DFT results

r2SCAN predicts that AlCaNi3Zn (space group P2/m) ([100] axis strained uniaxially by -1.5%) has a volume of 14.6 Å³ per atom.
r2SCAN gives Ba2GeSe4 (space group Ama2) (-0.8% equibiaxial strain in (001)) a volume of 32.6 Å³ per atom. When unstrained Ba2GeSe4 (P21/m) is measured, the volume is 30.72 Å³/atom (diffraction).